Calculated properties

[r2SCAN0] brannerite-type V2ZnO6, biaxially strained by -1.5% in the (010) plane: calculated smallest valence-to-conduction band gap at the same k-point = 4.595 eV [expt.: unstrained V2ZnO6 (C2/m): smallest direct gap 2.6 eV (powder, diffuse reflectance)]
[r²SCAN] SnPb2S3 (Pmmn, orthorhombic): lattice parameter a = 4.191 Å, length of lattice vector b = 12.56 Å, unit-cell edge length c = 6.021 Å, ρ_calc = 6.596 g/cm³, average nearest-neighbor distance = 2.780 Å
[MACE-MPA-0+D3(BJ) (machine-learned potential)] Cu2SO4 (P2/c, monoclinic): average volume per atom = 13.2 Å³ per atom
[TASK] L12 Co3Ti (Pm-3m, cubic), -0.75% uniaxial deformation along [111] (remark: doubtful): magnetization M = 0.70 Bohr magnetons per atom
[HSE] VBr2Cl (Ama2), on the lattice of TiBr2Cl: magnetization M = 0.50 Bohr magnetons per atom
[GGA-PBEsol] InNi4BaO7 (F-43m, cubic), ++−− spin pattern: magnetization M = 0.00 Bohr magnetons per atom
[DFT-LDA] W4Se5Te3 (P3m1, trigonal), biaxially strained by +2% in the (0001) plane: average volume per atom = 21.7 Å³ per atom
[GGA-PBEsol] Sn5Pb2Si3 (Imm2), +0.5% biaxial strain in the (001) plane: near-Fermi-level density of states (DOS, window half-width ≈ 0.2 eV) = 0.174 states/eV per atom, E_strained − E_unstrained = 0.271 meV atom⁻¹, average in-plane normal stress (+ tensile, − compressive) = 0.298 GPa